Simulation summary

formula  symmetry  case  experiment  functional  remark  result
YGaGeO5  Pbam  -  -  DFT (r2SCAN)  -  heat of formation -2.6 eV/atom
Sn-doped Si(001) with −3.8% applied strain in H ambient (Δμ_H = 0 eV)  -  -  -  Ours   (LDA)  -  chemical potential Δμ at clearing -1.01 eV; average surface stress 0.841 N/m; distance in Δμ to the closest phase boundary 0.17 eV
KBi2CuS4  #10  -  KBi2CuS4 (Cmc21): volume = 24.71 Å³/atom (diffraction)  DFT (r2SCAN)  -  mean atomic volume 25 Å³/atom
HgTh(AsO4)2  #82  -  -  r2SCAN+rVV10  -  electron density-of-states effective mass 0.36 m_0; lightest principal electron mass 0.37 m_0; effective electron mass mn* in the direction of largest mass 0.37 m_0; interband spacing to the next-higher band at the electron band edge 2.92 eV; density of states effective mass of holes mdh 10.92 m_0; hole effective mass in the lightest direction 4.21 m_0
Rh/Co2/Re1/Ag1 at +0.5% strain  -  -  -  Quantum ESPRESSO (ultrasoft)  -  E_vac − EF 4.92 eV
Cs2YbI2Br2  #139  -  -  r2SCAN+rVV10  -  heat of formation -1.9 eV/atom
NbRuAs  #46  -  -  DFT (r2SCAN)  -  mean atomic volume 15 Å³/atom
TlCaI3  #63  (010) facet  -  r2SCAN+rVV10  perhaps lowered by a distortion  surface energy 0.2 J/m^2